{"formula": "monoclinic MnFeIr2O6", "sg": "C2/m, #12", "xc": "DFT (r2SCAN)", "largest atomic spin magnetic moment [Bohr magnetons]": 4.450}
{"formula": "hexagonal Ti3ReS8", "sg": "P-6m2, #187", "case": "on the lattice of Mo3ReS8", "xc": "PBE+D3(BJ)", "largest atomic spin magnetic moment [Bohr magnetons]": 0.240}
{"formula": "VS2 (vanadium(IV) sulfide)", "case": "2D sheet", "xc": "hybrid DFT (HSE06)", "largest atomic spin magnetic moment [Bohr magnetons]": 1.049}
{"formula": "Sn11VO24", "sg": "Pmm2", "xc": "hybrid DFT (HSE06)", "largest atomic spin magnetic moment [Bohr magnetons]": 0.595}
{"formula": "CrPS4 (chromium phosphorus tetrasulfide)", "case": "2D sheet", "xc": "r2SCAN+rVV10", "largest atomic spin magnetic moment [Bohr magnetons]": 2.946}
{"formula": "tetragonal KRuO4 (potassium tetraoxoruthenate(VII))", "sg": "I41/a, #88", "case": "+4.5% biaxial strain in the (110) plane, other dimensions held", "xc": "DFT (PBEsol)", "largest atomic spin magnetic moment [Bohr magnetons]": 0.357, "mean biaxial stress (tension positive) [GPa]": 1.739, "experiment": "KRuO4 (I41/a): ordered moment 0.57 μB (for Ru, estimated from a single weak magnetic reflection, at 3.5 K, by neutron diffraction, on a powder)"}
{"formula": "HfTaFe4", "sg": "P-3m1", "xc": "DFT (PBE)", "largest atomic spin magnetic moment [Bohr magnetons]": 1.660}
{"formula": "rhombohedral Li3Fe3PdO8", "sg": "R-3m, #166", "case": "+0.8% biaxial strain in the (0001) plane", "xc": "revTPSS", "largest atomic spin magnetic moment [Bohr magnetons]": 4.032}
{"formula": "tetragonal CeAgSb2", "sg": "P4/nmm, #129", "xc": "DFT (r2SCAN)", "largest atomic spin magnetic moment [Bohr magnetons]": 0.783, "experiment": "ordered moment 0.33 μB (tetragonal ZrCuSi2 type, for Ce, neutron powder diffraction)"}
{"formula": "CaMnAsBi", "sg": "I4/mmm", "case": "+3% biaxial strain in the (001) plane", "xc": "DFT (LDA)", "largest atomic spin magnetic moment [Bohr magnetons]": 4.021}
{"formula": "monoclinic Bi3Fe2CoO9", "sg": "C2/m, #12", "xc": "DFT (r2SCAN)", "largest atomic spin magnetic moment [Bohr magnetons]": 3.980}
{"formula": "tetragonal NaLuCo2F8", "sg": "I422, #97", "xc": "DFT (r2SCAN)", "largest atomic spin magnetic moment [Bohr magnetons]": 2.770}
{"formula": "cubic BaCaFeNbO6", "sg": "F-43m, #216", "xc": "LAK", "remark": "not the ground state", "largest atomic spin magnetic moment [Bohr magnetons]": 4.173}
{"formula": "trigonal LaCrTeO6", "sg": "P-31c, #163", "case": "+2.25% uniaxial strain along [11-20], other dimensions held", "xc": "DFT (PBEsol)", "largest atomic spin magnetic moment [Bohr magnetons]": 2.696, "strain energy Es [meV/atom]": 4.787, "uniaxial stress (+ tensile, − compressive) [GPa]": 5.497}
{"formula": "tetragonal Sr2MnO4", "sg": "I4/mmm, #139", "xc": "DFT (r2SCAN)", "remark": "not the ground state", "largest atomic spin magnetic moment [Bohr magnetons]": 2.430, "experiment": "ordered moment 2.42 μB (K2NiF4 type, for Mn, along c, neutron diffraction)"}
{"formula": "rhombohedral AgCrS2 (silver chromium disulfide)", "sg": "R3m, #160", "xc": "HSEsol", "largest atomic spin magnetic moment [Bohr magnetons]": 2.779, "experiment": "ordered moment 2.66 μB (for Cr, 1.5 K, neutron powder diffraction)"}
{"formula": "trigonal Gd4Mn2P5", "sg": "P-3m1, #164", "xc": "PBE+U", "largest atomic spin magnetic moment [Bohr magnetons]": 6.900}
{"formula": "orthorhombic Pb2TiRuO6", "sg": "Pmm2, #25", "case": "-0.8% biaxial strain in the (001) plane", "xc": "hybrid DFT (HSE06)", "largest atomic spin magnetic moment [Bohr magnetons]": 1.101}
{"formula": "Rb4Mg3NiF12", "sg": "Cmmm", "xc": "PBE+U", "largest atomic spin magnetic moment [Bohr magnetons]": 1.850}
{"formula": "KLaCrO3", "sg": "C2", "xc": "DFT (PBEsol)", "largest atomic spin magnetic moment [Bohr magnetons]": 2.447}
{"formula": "NaVO2", "sg": "C2/m", "xc": "hybrid DFT (HSE06)", "largest atomic spin magnetic moment [Bohr magnetons]": 1.526, "experiment": "ordered moment 0.98 μB (powder, for V)"}
{"formula": "MnFe2B2O6", "sg": "Pnnm", "xc": "PBE+U", "largest atomic spin magnetic moment [Bohr magnetons]": 4.620}
{"formula": "tetragonal VNbO4", "sg": "I-4m2, #119", "case": "spins alternating (110) planes", "xc": "DFT (PBE)", "largest atomic spin magnetic moment [Bohr magnetons]": 1.199}
{"formula": "monoclinic K3MnSn2O7", "sg": "C2/c, #15", "xc": "PBE+U", "largest atomic spin magnetic moment [Bohr magnetons]": 3.790}